Computed values

K4CdP2 (R-3m, #166) / r2SCAN+rVV10 / volume per atom 35.4 Å³/atom
LaNi2H6 (P6/mmm) / DFT-r2SCAN / volume per atom 8.4 Å³/atom
Na5MgSnSb (R3m, #160) / r2SCAN+rVV10 / volume per atom 24.8 Å³/atom
pyrite-type ZnSe2 (Pa-3) / r2SCAN+rVV10 / volume per atom 20.6 Å³/atom
BiB3S6 (P-6c2, #188) / r2SCAN+rVV10 / volume per atom 24.1 Å³/atom
LaCd3 (Fm-3m, #225) / DFT-r2SCAN / volume per atom 25.1 Å³/atom
La3Se4 (I-43d) / r2SCAN+rVV10 / volume per atom 26.6 Å³/atom [experiment: volume 26.56 Å³/atom (diffraction)]
MgRh2Al (P4/mmm, #123) / DFT-r2SCAN / volume per atom 14.0 Å³/atom
Hg24Pb17Se11 (P4/mmm) / DFT-r2SCAN / volume per atom 27.8 Å³/atom
ordered PbZr0.5Ti0.5O3 (R3, #146) / r2SCAN+rVV10 / volume per atom 13.3 Å³/atom
BeSi3P2 (I-4m2) / DFT-r2SCAN / volume per atom 17.9 Å³/atom
VCrH3 (P4/nmm, #129) / DFT-r2SCAN / volume per atom 7.5 Å³/atom